Simulation summary

B1 RbI was studied in LDA, where its Voigt–Reuss–Hill shear modulus equals 6.29 GPa, its VRH Young's modulus equals 16.54 GPa, its elastic stiffness coefficient c11 equals 38.06 GPa, its elastic stiffness coefficient c12 equals 3.18 GPa, its elastic stiffness coefficient c44 equals 2.66 GPa and its Poisson's ratio (Voigt–Reuss–Hill average) equals 0.314. Experimentally, it has a shear modulus of 5.03 GPa (NaCl structure, polycrystal, 298 K, Voigt-Reuss-Hill average of single-crystal constants, from single-crystal elastic constants), a Young's modulus of 13 GPa (polycrystal, 298 K), a C11 of 25.85 GPa (rock salt, single crystal), a C12 of 3.7 GPa (NaCl structure, single crystal, 298 K, adiabatic, ultrasonic), a C44 of 2.78 GPa (cubic, single crystal, 300 K) and a Poisson's ratio of 0.298 (rock salt, 300 K, Hill average of measured single-crystal constants, ultrasonic pulse).
omega-phase Ti (-1.5% isotropic strain within the (0001) plane) was studied in PBEsol, where its density of states within about 0.2 eV of the Fermi energy equals 0.945 states/eV per atom, its mean Fermi speed equals 2.546 10⁵ m/s, its orientationally averaged unscreened plasma frequency equals 3.651 eV, its free-carrier plasma energy in the ab plane equals 3.665 eV, its intraband plasma frequency ωp (E ∥ c) equals 3.623 eV and its product of resistivity and electron mean free path, averaged over directions equals 12.10 10⁻¹⁶ Ω m². As measured, unstrained Ti (P63/mmc) has a plasma energy of 2.52 eV (Drude fit by eye to infrared optical constants).
Within r2SCAN, CsCl-type CoAl (+1.5% isotropic strain within the (111) plane) is found to have an ab-plane ρ × λ of 19.84 10⁻¹⁶ Ω m², a ρ × λ parallel to the c axis of 20.85 10⁻¹⁶ Ω m², an E_strain of 7.111 meV atom⁻¹ and an average in-plane stress (σxx + σyy)/2 (tensile > 0) of 6.590 GPa.
Within r2SCAN, LiCd2P2 (I4/mmm) is found to have a V/N of 21.0 A^3/atom.
Within PBE, TiSi3C4 (P-4m2) (+2% biaxial strain in the (001) plane, other dimensions held) is found to have a calculated bandgap of 1.11 eV.
Within rSCAN, Ga2AlN3 (I-4m2) is found to have a calculated Eg (direct) of 2.922 eV. In the lab, Ga2AlN3 (alloy, P63mc) shows a band gap of 4.09 eV (film, photoluminescence peak).
HfTi2CN2 (P-3m1) was studied in r2SCAN, where its density of states within about 0.2 eV of the Fermi energy equals 0.319 states/eV per atom, its Voigt–Reuss–Hill shear modulus equals 185.3 GPa, its VRH Young's modulus equals 447.1 GPa, its elastic stiffness coefficient c11 equals 491.0 GPa, its elastic stiffness coefficient c12 equals 115.6 GPa and its elastic stiffness coefficient c13 equals 146.5 GPa.
2H-AgGaO2 was studied in optB88-vdW, where its CBM effective mass equals 0.34 m_e.
Within rev-vdW-DF2, alpha-Ta2C (P-3m1) (under an applied pressure of 3 GPa) (remark: doubtful) is found to have a mean Fermi speed of 4.247 10⁵ m/s.
Within AM05, hcp Re (+1.2% isotropic strain within the (0001) plane) is found to have a density of states within about 0.2 eV of the Fermi energy of 0.839 states/eV per atom, an orientationally averaged unscreened plasma frequency of 7.497 eV, a free-carrier plasma energy in the ab plane of 6.900 eV, an intraband plasma frequency ωp (E ∥ c) of 8.568 eV, a product of resistivity and electron mean free path, averaged over directions of 5.785 10⁻¹⁶ Ω m² and an ab-plane ρ × λ of 6.710 10⁻¹⁶ Ω m².
marshite (CuI) was studied in vdW-DF, where its longitudinal wave speed cL in a polycrystal equals 2.986 km/s, its polycrystalline transverse sound velocity equals 1.398 km/s and its elastic Debye temperature θD equals 148.6 K. As measured, it has a longitudinal speed of sound of 2.797 km/s (zincblende, single crystal, 300 K, Hill average of single-crystal constants, ultrasonic pulse) and a Debye temperature of 181 K (zincblende).
Within revPBE, γ-TiAl (P4/mmm) (remark: without LO-TO splitting) is found to have a highest Γ-point phonon frequency of 302 cm^-1.